DFT results

Experiment gives Cs2PdF6 (Fm-3m) at ambient pressure a volume of 20.25 Å³/atom (diffraction). Cs2PdF6 (P-3m1) (at 5 GPa) was studied in r2SCAN+D3(BJ), where its atomic volume equals 16.0 Å³/atom.

Within PBEsol, Ba2Ni3S5 (Cmmm) is found to have an E_form of -0.93 eV atom⁻¹.